{"formula": "PbSb", "sg": "P6/mmm", "xc": "r²SCAN", "volume per atom [Å3/atom]": 30.5}
{"formula": "Nb5Ta5Si6", "sg": "I-4", "case": "(001) in-plane biaxial strain of +2.4%", "xc": "PBE", "density of electronic states g(E) within roughly 0.4 eV on either side of the Fermi level [states/eV per atom]": 0.421, "energy relative to the unstrained structure [meV per atom]": 21.74, "average of the two in-plane principal stresses (tension taken as positive) [GPa]": 8.861}
{"formula": "SnTi2CdO6", "sg": "R3", "xc": "LDA", "theoretical bandgap [eV]": 1.33}
{"formula": "SnHfO4", "sg": "R-3m", "xc": "PBE", "reciprocal of the direction-averaged inverse hole effective mass [mₑ]": 1.135}
{"formula": "AlGa3P2As2", "sg": "R3m", "xc": "GFN1-xTB (tight binding)", "volume per atom [Å3/atom]": 22.7}
{"formula": "CoCuYP2", "sg": "I-4m2", "case": "[001] axis strained uniaxially by -1.5%", "xc": "LDA", "density of electronic states g(E) within roughly 0.2 eV on either side of the Fermi level [states/eV per atom]": 0.342, "energy relative to the unstrained structure [meV per atom]": 1.880, "uniaxial stress σ (positive in tension) [GPa]": -2.903}
{"formula": "PtSn2S3Se3", "case": "2D slab", "xc": "PBE", "remark": "doubtful", "E_vac − E_CBM [eV]": 4.63}
{"formula": "Co2RuSi6", "sg": "P-3m1", "xc": "SevenNet-0 (machine-learned potential)", "volume per atom [Å3/atom]": 13.6}
{"formula": "low-temperature 2H-barium manganite", "xc": "PBEsol", "volume per atom [Å3/atom]": 13.7, "expt.": "volume 13.46 Å³/atom (diffraction)"}
{"formula": "Ti3MoN2", "sg": "Imm2", "xc": "PBE", "density of electronic states g(E) within roughly 0.2 eV on either side of the Fermi level [states/eV per atom]": 0.655}
{"formula": "PtCuAl", "sg": "Imm2", "xc": "PET-OMat-S (machine-learned potential)", "volume per atom [Å3/atom]": 13.8}
{"formula": "divanadium nitride (V2N)", "sg": "P4_2/mnm", "xc": "GFN1-xTB (tight binding)", "volume per atom [Å3/atom]": 10.5}